{"formula": "tetragonal RhAsO4", "sg": "I41md", "xc": "r²SCAN+rVV10", "formation energy [eV per atom]": -1.18}
{"formula": "tetragonal La6PdI10", "sg": "I4/mmm", "xc": "r²SCAN+rVV10", "atomic volume [Å3/atom]": 34.7}
{"formula": "Cs2Te3", "sg": "Cmc21", "xc": "HSE06", "calculated smallest valence-to-conduction band separation at the same k-point [eV]": 1.30}
{"formula": "monoclinic KPbO(BO3)", "sg": "P21/m", "xc": "DD-r²SCANH with spin-orbit coupling", "calculated electronic band gap [eV]": 3.73}
{"formula": "orthorhombic KMnWF6", "sg": "Pmmm", "xc": "r²SCAN+U", "magnetic moment [μB/atom]": 0.00}
{"formula": "tetragonal CeRu2B2C(112) slab", "sg": "I4/mmm", "xc": "r2SCAN", "surface energy per unit area [J/m^2]": 1.60}
{"formula": "tetragonal LiTiAu2Sn2", "sg": "I-42d", "xc": "r2SCAN", "atomic volume [Å3/atom]": 21.0}
{"formula": "orthorhombic LuPaPt2", "sg": "Amm2", "xc": "PBEsol", "formation energy [eV per atom]": -1.09}
{"formula": "orthorhombic TiMnBe", "sg": "Cmcm", "xc": "PBE", "ρ [g/cm^3]": 5.26, "signed distance to the hull of all other phases (positive above) [meV atom⁻¹]": -3, "cohesive energy (E_coh) [eV per atom]": 4.54, "density of states at the Fermi energy [per eV per atom]": 0.69}
{"formula": "monoclinic AgCd2InS4", "sg": "Cm", "xc": "HSEsol", "calculated smallest valence-to-conduction band separation at the same k-point [eV]": 1.19, "ρ [g/cm^3]": 4.93, "signed distance to the hull of all other phases (positive above) [meV atom⁻¹]": 24}
{"formula": "Na2BaTiSe4", "sg": "Fddd", "xc": "PBE", "atomic volume [Å3/atom]": 29.5}
{"formula": "tetragonal RbO4", "sg": "I422", "xc": "r2SCAN", "remark": "the magnetic order is undecided", "largest site-resolved magnetic moment [Bohr magnetons]": 0.22, "μ_0M_s [T]": 0.11, "abs(P(EF)) [%]": 100, "magnetic energy difference ΔE = E_other − EFM (lowest-energy other order) [meV per magnetic atom]": 0.0}
{"formula": "KY(CO3)2", "sg": "P-6", "xc": "r²SCANh", "calculated electronic band gap [eV]": 5.53}
{"formula": "hexagonal Zr5AgSb3", "sg": "P63/mcm", "xc": "r2SCAN", "formation energy [eV per atom]": -0.71}
{"formula": "orthorhombic ordered Na0.5Li1.5O", "sg": "Ibam", "xc": "r²SCANh", "calculated smallest valence-to-conduction band separation at the same k-point [eV]": 5.53, "ρ [g/cm^3]": 2.23, "signed distance to the hull of all other phases (positive above) [meV atom⁻¹]": 75}
{"formula": "α-BaZn2As2", "sg": "Pnma", "xc": "DD-RSH-CAM with spin-orbit coupling", "offset of the lowest direct gap above the band gap calculated with DD-RSH-CAM [eV]": 0.00}
{"formula": "rhombohedral La2PoTe", "sg": "R-3m", "xc": "r²SCAN+rVV10", "formation energy [eV per atom]": -1.67}
{"formula": "tetragonal TiTaS", "sg": "P4/nmm", "xc": "r²SCAN+rVV10", "atomic volume [Å3/atom]": 16.7}
{"formula": "rhombohedral ordered CdTe0.6Se0.4", "sg": "R3m", "xc": "r²SCAN+D3", "atomic volume [Å3/atom]": 32.0}
{"formula": "Co2MnO4", "sg": "Imma", "xc": "r²SCAN+U", "ρ [g/cm^3]": 5.56}
{"formula": "cubic Ti3InO", "sg": "Pm-3m", "xc": "PBE", "largest site-resolved magnetic moment [Bohr magnetons]": 0.32, "μ_0M_s [T]": 0.25, "abs(P(EF)) [%]": 22, "magnetic energy difference ΔE = E_other − EFM (lowest-energy other order) [meV per magnetic atom]": 9}
{"formula": "tetragonal K2TaWO6", "sg": "I4/mmm", "xc": "r2SCAN", "formation energy [eV per atom]": -2.62}
{"formula": "MnO", "sg": "P21/c", "xc": "r2SCAN", "calculated smallest valence-to-conduction band separation at the same k-point [eV]": 0.70}
{"formula": "MgGeO3", "sg": "R3c", "xc": "r2SCAN", "calculated smallest valence-to-conduction band separation at the same k-point [eV]": 3.68, "experiment": "MgGeO3 (Pbca): optical gap 5.68 eV (polycrystal, 295 K, diffuse reflectance)"}
{"formula": "orthorhombic Ca2Ag2Pb", "sg": "Immm", "xc": "r2SCAN", "ρ [g/cm^3]": 6.50, "signed distance to the hull of all other phases (positive above) [meV atom⁻¹]": 33, "cohesive energy (E_coh) [eV per atom]": 2.96, "density of states at the Fermi energy [per eV per atom]": 0.26}
{"formula": "Na2Mg3C6Cl8", "sg": "C2/m", "xc": "r²SCAN+rVV10", "shear modulus of elasticity [GPa]": 23, "Young's modulus E [GPa]": 59}
{"formula": "AlSiCN", "sg": "Pmc21", "xc": "r2SCAN", "atomic volume [Å3/atom]": 10.4}
{"formula": "ScTaNi2Sn2", "sg": "P-4m2", "xc": "r2SCAN", "formation energy [eV per atom]": -0.51}
{"formula": "orthorhombic Tl2BaSnS4", "sg": "P21212", "xc": "r²SCAN+rVV10", "calculated electronic band gap [eV]": 1.68}
{"formula": "tetragonal Li2AuO2", "sg": "I4/mmm", "xc": "r2SCAN", "formation energy [eV per atom]": -1.28}
{"formula": "orthorhombic Ag2MnGaTe4", "sg": "Pmn21", "xc": "r2SCAN", "formation energy [eV per atom]": -0.23}
{"formula": "cubic Ba2ScUO6", "sg": "Fm-3m", "xc": "HSE06", "calculated electronic band gap [eV]": 3.93}